Calculated properties

Formula	Space group	System	Method	Remark	Result	measured
Sn2GeSSe5	-	substitutional In on the Sn site (next to 2 S and 4 Se) in a sheet, x_In = 16.7%	hybrid DFT (HSE06)	-	maximum local spin moment 0.286 μB	-
(11-20) O3-type CrNaS2 surface	-	7.1 Å thick	DFT (r2SCAN)	-	maximum local spin moment 2.842 μB	-
ordered Sn0.125Si0.375Ge0.5	Pmm2, No. 25	substitutional In on the Si site (site 2 of 2), x_In = 8.33%	DFT (PBEsol)	-	cell length a 4.026 Å; length of lattice vector b 8.051 Å; lattice parameter c 5.732 Å; ⟨d⟩ from the doped site to its 4 NNs 2.567 Å; ΔV_atom/V_atom 1.759 %	-
(100) intermetallic NbW surface	Cmmm, No. 65	11.2 Å thick	SevenNet-0 (machine-learned potential)	-	surface energy γ 3.2 J m⁻²	-
InB2P2As	I-4m2	C substituting for P, 1 in 10	DFT (PBEsol)	-	DOS near E_F (about ±0.4 eV) 0.130 states/eV per atom	-
GaAlSbBi	-	(11-20) film, about 9 Å thick (on the ordered crystal's own axes), with As for the outermost Bi	PBE+D3(BJ)	-	electron affinity χ 4.0 eV	-
(010) intermetallic Ta2W3 surface	Fmmm, No. 69	9.1 Å thick	DFT (PBE)	doubtful: it includes the strain energy of another functional's geometry	surface energy γ 2.8 J m⁻²	-
zinc-blende AlAs	F-43m	-	PBE+D3(BJ)	-	average volume per atom 23 A^3/atom	volume 22.67 Å³/atom (diffraction)
tetragonal SrHfO3	I4/mcm	(100) surface, 5.7 Å film	DFT (PBE)	doubtful: it includes the strain energy of another functional's geometry	surface energy γ 1.1 J m⁻²	-
rock-salt TiN	Fm-3m	(001) surface, 4.3 Å film	DFT (LDA)	doubtful: it includes the strain energy of another functional's geometry	surface energy γ 1.9 J m⁻²	-
K4SeS4	P-43m, No. 215	-	MACE-MPA-0 (machine-learned potential)	-	formation energy from the elements -0.7 eV per atom	-
(111) cubic Ag2O surface	-	8.1 Å thick	DFT (r2SCAN)	-	mean nearest-neighbour distance 2.063 Å; slab thickness between the outermost nuclei 6.764 Å; shortest nearest-neighbor distance 2.032 Å	-
Bh CoPt	P-6m2	-	MEAM (force field)	-	average volume per atom 14 A^3/atom	CoPt (P4/mmm): volume 13.34 Å³/atom (diffraction)
TiB	Pnma	(001) surface, 6.7 Å film	rev-vdW-DF2	-	computed bandgap 0.0 eV	bulk TiB (Pnma): band gap 0 eV (a metal, no gap)
GaScP2O8	P-4, No. 81	-	mBJ	doubtful	directionally averaged hole effective mass (harmonic mean) 6.438 m_0	-
8H-ZnS	-	substitutional N on the S site (site 4 of 4), x_N = 12.5%	DFT (PBEsol)	-	cell length a 3.738 Å; lattice parameter c 24.48 Å; ⟨d⟩ from the doped site to its 4 NNs 2.287 Å; ΔV_atom/V_atom -3.435 %	-
(0001) alpha-rhombohedral B surface	-	4.2 Å thick	TPSS	-	work function 5.2 eV	B (phase not stated): work function 4.6 eV (contact potential)
(110) zinc-blende Si0.5Ge0.5 surface	-	hydrogen-terminated film, 15.9 Å thick	DFT (r2SCAN)	-	IP 4.6 eV	-
Cd2TeSe	P-4m2	neutral Se vacancy, 32-atom cell	DFT (PBEsol)	-	computed widest gap in the density of states around E_F 0.912 eV; computed energy of the lowest unoccupied state relative to the highest occupied state 0.912 eV	-
ScSbSeTe2	-	sheet	DFT (PBE)	doubtful	IP 5.7 eV	-
intermetallic ScAg2	-	(001)-oriented film, t ≈ 14 Å, outermost Ag atoms replaced with Zn	PW91	-	computed bandgap 0.0 eV	-
TiCoSi (titanium cobalt silicide)	Pnma, No. 62	-	DFT (PBE)	-	cell length a 6.118 Å; length of lattice vector b 3.708 Å; lattice parameter c 6.890 Å; calculated density 5.733 g/cm^3; mean nearest-neighbour distance 2.393 Å; shortest nearest-neighbor distance 2.283 Å	a = 6.1 Å (powder, Guinier X-ray diffraction, on the paper's own axes)
FeSi-type GaPt	-	-	vdW-DF	doubtful: it includes the strain energy of another functional's geometry	formation energy from the elements -0.5 eV per atom	formation enthalpy -114.6 kJ/mol (298 K, direct synthesis calorimetry)
GaAl2N3	Cm	neutral N vacancy (site 6 of 6), 24-atom cell	DFT (PBE)	-	computed widest gap in the density of states around E_F 2.112 eV; computed energy of the lowest unoccupied state relative to the highest occupied state 0.000 eV	GaAl2N3 (alloy, P63mc): band gap 4.87 eV (film, optical transmittance and reflectance)
Y2O3	R-3c	(0001) surface, 7.6 Å film	DFT (PBE)	-	mean nearest-neighbour distance 2.159 Å; slab thickness between the outermost nuclei 5.920 Å; shortest nearest-neighbor distance 2.067 Å	-
ZrSnO4 (zirconium tin oxide)	P21/c, No. 14	-	PET-OMAD-S (machine-learned potential)	-	K_0 220 GPa	-
L12 MnNi3	Pm-3m, No. 221	-	DFT (PBEsol)	-	cell length a 3.505 Å	a = 3.58 Å (cP4)
intermetallic Sc4IrCuZn2	R-3m, No. 166	substitutional Y on the Sc site (next to 1 Cu, 3 Ir and 4 Zn), on 1 of 16 sublattice sites	DFT (r2SCAN)	doubtful: the average over energy may be far from the value at the Fermi level itself, and can even change the other way	DOS near E_F (about ±0.4 eV) 0.575 states/eV per atom	-
CaCdS2O8	Amm2	(010) surface, 3.5 Å film	HSE06@PBE	-	IP 8.6 eV	-
WMo2Si6 (tungsten molybdenum silicide)	C222, No. 21	(001) face, 19.7 Å thick	DFT (PBEsol)	-	work function 4.3 eV	-
Nb2Ta2CN3	P3m1, No. 156	neutral Ta vacancy defect (next to 6 N), 32-atom cell, μ_i = μ_i(pure element)	DFT (PBE)	-	E_f 3.4 eV	-
Cd4S3O	Pm-3m, No. 221	-	DFT (r2SCAN)	doubtful: the cell and its end members may not have kept one structure	mixing energy relative to CdO and CdS in the Fm-3m structure 137.3 meV atom⁻¹	-